DFT results

| Formula | Symmetry | System | Method | Remark | Result | observed |
|---|---|---|---|---|---|---|
| RuCu₂Al₆ | I4/mmm | 3 GPa | MACE-MPA-0 (machine-learned potential) | - | mean atomic volume 16.0 Å³ per atom | - |
| ordered Ge₀.₂₅Si₀.₇₅ | Pmc2₁ | - | DFT (r2SCAN) | - | mean atomic volume 20.7 Å³ per atom | - |
| VNbS₄ | P2₁/c | - | DFT (r2SCAN) | - | mean atomic volume 18.7 Å³ per atom | - |
| ScAlSi₂O₇ | C2 | - | DFT (PBE) | - | mean bond length between the Al site and its 6 nearest neighbours 1.949 Å | - |
| ordered Mo₀.₂₅W₀.₇₅Te₂ | - | two-dimensional crystal | HSEsol | - | theoretical minimum vertical band gap 1.644 eV | - |
| Ag₃Cd | Pnnm | -0.5% biaxial strain parallel to (100) | DFT (PBEsol) | - | unit-cell edge length a 5.007 Å; lattice constant b 9.418 Å; length of lattice vector c 2.928 Å; density 10.49 g/cm³; mean nearest-neighbour distance 2.883 Å; shortest bond length from Ag to its first coordination sphere 2.881 Å | - |
| MoSSe | - | two-dimensional crystal | DFT (LDA) | doubtful | valence band maximum below the vacuum level 5.53 eV | - |
| WReS3Se | P3m1 | - | PBE+D3(BJ) | - | density of states within about 0.2 eV of the Fermi energy 0.484 states/eV per atom; near-EF spin polarization 15.91 %; largest atomic spin magnetic moment 0.386 μB | - |
| AuO₂ | Cmcm | - | PBE+D3(BJ) | doubtful | formation energy 0.27 eV atom⁻¹ | - |
| GaAl2N3 | P3m1 | +2% biaxial strain in the (11-20) plane | DFT (PBEsol) | - | theoretical minimum vertical band gap 2.574 eV | GaAl2N3 (alloy, P63mc): band gap 4.87 eV (film, optical transmittance and reflectance) |
| ordered BTa₀.₅Nb₀.₅O₄ | I4̄m2 | [110] axis strained uniaxially by +1% | DFT (LDA) | doubtful: the result may have an error that comes from the set-up or the analysis | electron effective mass m* 3.76 m_0 | - |
| rutile GeO2 | P42/mnm | +1.5% biaxial strain in the (001) plane | DFT (PBE) | - | unit-cell edge length a 4.553 Å; length of lattice vector c 2.883 Å; density 5.813 g/cm³; mean nearest-neighbour distance 1.897 Å; shortest bond length from Ge to its first coordination sphere 1.897 Å; distance from germanium to the furthest atom in its first coordination sphere 1.987 Å | unstrained GeO2 (rutile, P42/mnm): a = 4.403, c = 2.865 Å; unstrained GeO2 (α, tetragonal, P42/mnm): density 6.239 g/cm³ (293 K) |